CdPbS2 (space group P-4m2, tetragonal), in the CdHgS2 lattice by MS2 → electron effective mass 0.45 electron masses
BeSO4 (space group I-4, tetragonal), -2.4% (001) biaxial strain by GLLB-SC (remark: doubtful) → hole mass (harmonic mean over directions) 3.779 m_e
tetragonal PbTiO3 (space group P4mm), -2.4% biaxial strain in the (001) plane by PBEsol → lattice constant a 3.768 Å, density 7.694 g/cm³, mean distance to the nearest neighbour 1.973 Å, longest distance from Ti to its first shell of neighbours 1.951 Å, strain normal to the (001) plane 8.043 %; vs observed: unstrained PbTiO3 (P4mm): density 7.78 g/cm³ (ceramic); unstrained PbTiO3 (P4mm): a = 3.905, c = 4.156 Å (298 K, diffraction)
Nb4CN2 (space group I4/mmm, tetragonal) by PET-MAD-S 1.6 (machine-learned potential) → elastic constant C44 83.26 GPa, Poisson's ratio (Hill average) 0.311, longitudinal speed of sound in a polycrystal 6.806 km/s, transverse speed of sound in a polycrystal 3.562 km/s, elastic Debye temperature 514.3 K